| compound | symmetry | experiment | functional | mean atomic volume [A^3/atom] |
|---|---|---|---|---|
| La$_4$MgMo$_2$O$_{12}$ | R$\bar{3}$, no. 148 | - | r2SCAN+U | 12.6 |
| Ti3GeO8 | Cmmm | - | r2SCAN | 10.1 |
| monoclinic sodium antimony disulfide | - | NaSbS2 (P-1): volume = 23.95 Å³/atom (diffraction) | r2SCAN | 24.4 |
| Al$_5$O$_7$(OH) | P6$_3$mc, no. 186 | - | r2SCAN | 8.4 |
| Ti$_3$Ni$_3$Zn$_2$Ga | Amm2, no. 38 | - | r2SCAN | 13.5 |
| Hg3In2Te6 | C2 | - | r2SCAN+rVV10 | 34.7 |
| MgCoO2 | P4/mmm | - | r2SCAN+U | 9.5 |
| Mg2MnO6W | R3 | - | r2SCAN+U | 10.9 |